When tetragonal CsAg2As (P4/nmm) is calculated with r2SCAN, the bulk modulus is 26 GPa.
We ran PBE on antifluorite sodium sulphide and found that its bulk modulus is 28 GPa. In the lab, it shows a bulk modulus of 49.4 GPa (antifluorite).
We ran r2SCAN on orthorhombic NiBeB (Pnma) and found that its bulk modulus is 226 GPa.
We ran PBE on tetragonal HoB4 (holmium tetraboride) (P4/mbm) and found that its bulk modulus is 181 GPa. As measured, it has a bulk modulus of 195 GPa (powder, high-pressure X-ray diffraction).
When cubic Zr6InPb (Fm-3m) is calculated with r2SCAN, the bulk modulus is 101 GPa.
We ran r2SCAN+rVV10 on trigonal CsAsTeO6 (P312) and found that its bulk modulus is 67 GPa.
When CsBaBi (P63/mmc) is calculated with r2SCAN+rVV10, the bulk modulus is 22 GPa.
We ran r2SCAN on hexagonal NaGaH4 (sodium tetrahydrogallate) (P6_222) and found that its bulk modulus is 13 GPa.
When Bi3O4Br (P4/mmm) is calculated with r2SCAN+rVV10, the bulk modulus is 74 GPa.
When rhombohedral Ta4W5Sn (R-3m) is calculated with r2SCAN, the bulk modulus is 245 GPa.
When tetragonal Zr2Zn (I4/mmm) is calculated with PBE, the bulk modulus is 98 GPa.
We ran r2SCAN on MgPt3B (P-62m) and found that its bulk modulus is 202 GPa.